r²SCAN+D3(BJ) gives InGa3N2As2 in Cm a calculated bandgap of 0.00 eV. GW (G₀W₀@r²SCAN) gives wurtzite MgS(11-20) in P6_3mc (film thickness 6.0 Å) a calculated bandgap of 5.86 eV. PBEsol predicts that Sr5MgIn4 in P4/mmm has a calculated bandgap of 0.00 eV. HSE06 predicts that perovskite LaVO3(100) in Pnma (film thickness 5.5 Å) (remark: not the ground state; doubtful) has a calculated bandgap of 1.75 eV. In experiments on bulk LaVO3 (Pnma), the optical gap is 1.1 eV (at an unstated temperature).